First-principles data

Compound & Space group & System & Functional & Remark & Result & experimental value \\
\hline
Sc5ZrSb6 & C2/m, no. 12 & - & r²SCAN & - & lattice constant a 7.185 Å; lattice constant b 12.46 Å; lattice constant c 7.189 Å; density 5.728 g/cm³; mean distance to the nearest neighbour 2.933 Å; β of the conventional cell 109.4 ° & - \\
double perovskite Ca3TeO6 & - & As_O (site 2 of 3), 1 in 24 & HSE06 & - & lattice constant a 5.661 Å; lattice constant b 5.962 Å; lattice constant c 9.837 Å; mean distance from the doped site to its nearest neighbour 2.435 Å; change in volume per atom 5.297 % & - \\
Mn2Fe9Pt & P2/m & Cu substituting for Mn, 1 in 6 & PBEsol & - & lattice constant a 6.366 Å; lattice constant b 2.806 Å; lattice constant c 8.046 Å; mean distance from the doped site to its 14 nearest neighbours 2.616 Å; change in volume per atom 0.491 % & - \\
SbTe & P-3m1, no. 164 & S_Te (site 2 of 3), 1 in 24 & rev-vdW-DF2 & - & lattice constant a 4.323 Å; lattice constant c 23.74 Å; mean distance from the doped site to its 6 nearest neighbours 3.039 Å; change in volume per atom -0.910 % & - \\
MgIn2As2 & P6_3/mmc, no. 194 & - & r²SCAN & - & lattice constant a 4.070 Å; lattice constant c 17.32 Å; density 5.396 g/cm³; mean distance to the nearest neighbour 2.724 Å; shortest distance between two atoms 2.693 Å & - \\
Sn5Ge2Si5 & P1, no. 1 & - & r²SCAN & - & lattice constant a 4.208 Å; lattice constant b 7.309 Å; lattice constant c 11.10 Å & - \\
BaAuP & P-3m1, no. 164 & - & r²SCAN & - & lattice constant a 4.427 Å; lattice constant c 9.115 Å & - \\
Au2Cu3InSn6 & R-3, no. 148 & - & r²SCAN & - & lattice constant a 7.519 Å; lattice constant c 15.87 Å & - \\
CoFCl & P2_1/m, no. 11 & - & r2SCAN+rVV10 & - & lattice constant a 5.563 Å; lattice constant b 3.350 Å; density 3.693 g/cm³; mean distance to the nearest neighbour 2.149 Å; β of the conventional cell 109.2 °; mean spacing of the layers 5.471 Å & - \\
Hf2Ti3Al2C3 & R3m, no. 160 & - & r²SCAN & - & lattice constant a 3.163 Å; lattice constant c 49.45 Å & - \\
Li4Sr3Si2N6 & C2/m, no. 12 & C_N (7-fold site), 1 in 18 & r²SCAN & - & lattice constant a 6.145 Å; lattice constant b 9.669 Å; lattice constant c 6.219 Å; mean distance from the doped site to its nearest neighbour 1.831 Å; change in volume per atom 1.091 % & - \\
In2TeSe & Cm & As substituting for Se, 1 in 9 & r2SCAN+D3(BJ) & - & lattice constant a 11.81 Å; lattice constant b 4.274 Å; lattice constant c 5.010 Å; mean distance from the doped site to its 3 nearest neighbours 2.676 Å; change in volume per atom 0.012 % & - \\
ScHfPd6 & P4/mmm, no. 123 & Cu_Pd (next to 8 Pd and 4 Sc), 1 in 24 & r²SCAN & - & lattice constant a 3.978 Å; lattice constant c 7.893 Å; mean distance from the doped site to its 12 nearest neighbours 2.795 Å; change in volume per atom -0.628 % & - \\
Mg2SnGeN4 & Pmn2_1, no. 31 & Cu_Mg, 1 in 8 & r²SCAN & - & lattice constant a 6.490 Å; lattice constant b 5.855 Å; lattice constant c 5.343 Å; mean distance from the doped site to its 4 nearest neighbours 2.055 Å; change in volume per atom -0.409 % & - \\
Tl2GeSe3 & P-1, no. 2 & S_Se (site 2 of 3), 1 in 18 & r²SCAN & - & lattice constant a 7.005 Å; lattice constant b 7.073 Å; lattice constant c 8.816 Å; mean distance from the doped site to its nearest neighbour 2.174 Å; change in volume per atom -0.350 % & - \\
wurtzite BP & - & Zn on the B site, substituted fraction x = 1/36 & r²SCAN & - & lattice constant a 3.205 Å; lattice constant c 5.329 Å; mean distance from the doped site to its 4 nearest neighbours 2.178 Å; change in volume per atom 1.534 % & - \\
LuPo & Fm-3m & Zr substituting for Lu, 1 in 16 & r²SCAN & - & lattice constant a 6.203 Å; mean distance from the doped site to its 6 nearest neighbours 3.098 Å; change in volume per atom -0.448 % & - \\
Hf3TiC2N2 & C2/m, no. 12 & - & r²SCAN & - & lattice constant a 5.541 Å; lattice constant b 3.199 Å; lattice constant c 20.90 Å & - \\
Pb5SnSSe5 & P1 & - & r²SCAN & - & lattice constant a 4.329 Å; lattice constant b 8.704 Å; lattice constant c 9.725 Å & - \\
MgCdI4 & R-3m, no. 166 & In_Cd, 1 in 4 & r2SCAN+D3(BJ) & - & lattice constant a 4.220 Å; lattice constant c 41.64 Å; mean distance from the doped site to its 6 nearest neighbours 3.079 Å; change in volume per atom 0.984 % & - \\
Hf3ZrC2 & R-3m & - & r²SCAN & - & lattice constant a 6.593 Å; lattice constant c 15.84 Å & - \\
Zr2Ti3Ir & R-3m, no. 166 & Ta_Zr, 1 in 8 & r²SCAN & - & lattice constant a 5.556 Å; lattice constant c 12.19 Å; mean distance from the doped site to its 16 nearest neighbours 3.150 Å; change in volume per atom -1.171 % & - \\
TiIrCoSi & F-43m, no. 216 & Mg_Ti, 12.5% Mg & r²SCAN & not the ground state & lattice constant a 5.929 Å; mean distance from the doped site to its 8 nearest neighbours 2.613 Å; change in volume per atom -0.242 % & - \\
Al5N3O3 & Pmm2 & - & HSE06 & - & lattice constant a 3.059 Å; lattice constant b 9.290 Å; lattice constant c 4.372 Å & - \\
ZrNb2MoS8 & P3m1 & - & r2SCAN+rVV10 & - & lattice constant a 3.355 Å; lattice constant c 24.69 Å & - \\
Nb3Ru4Ga & R-3m, no. 166 & Pd_Ru (next to 3 Ga, 5 Nb and 6 Ru), 25% Pd & r²SCAN & - & lattice constant a 4.384 Å; lattice constant c 22.39 Å; mean distance from the doped site to its 14 nearest neighbours 2.930 Å; change in volume per atom 2.432 % & - \\
Si2GeSn & Fmm2 & Co substituting for Si, 1 in 16 & r²SCAN & - & lattice constant a 4.071 Å; lattice constant b 9.555 Å; lattice constant c 10.28 Å; mean distance from the doped site to its 4 nearest neighbours 2.303 Å; change in volume per atom -1.671 % & - \\
In2Al8As5Sb5 & P1 & Si substituting for As (site 2 of 5), 1 in 10 & r²SCAN & - & lattice constant a 4.211 Å; lattice constant b 7.388 Å; lattice constant c 17.60 Å; mean distance from the doped site to its 4 nearest neighbours 2.449 Å; change in volume per atom -0.049 % & - \\
BaCa2Mg9 & C2/m, no. 12 & Cd_Mg (site 2 of 3), 1 in 27 & r²SCAN & - & lattice constant a 10.86 Å; lattice constant b 6.272 Å; lattice constant c 10.71 Å; mean distance from the doped site to its 6 nearest neighbours 3.090 Å; change in volume per atom -0.528 % & - \\
BaCuBi & P6_3/mmc, no. 194 & - & r²SCAN & - & lattice constant a 4.704 Å; lattice constant c 9.659 Å & a = 4.726, c = 9.438 Å (diffraction) \\
Rb2PdO2 & Immm, no. 71 & - & HSE06 & - & lattice constant a 3.174 Å; lattice constant b 6.232 Å; lattice constant c 9.099 Å; density 5.708 g/cm³; mean distance to the nearest neighbour 2.391 Å; shortest distance between two atoms 2.061 Å & - \\
epsilon-Fe & - & Ag_Fe, 1 in 36 & r²SCAN & - & lattice constant a 2.538 Å; lattice constant c 4.405 Å; change in volume per atom 24.57 % & - \\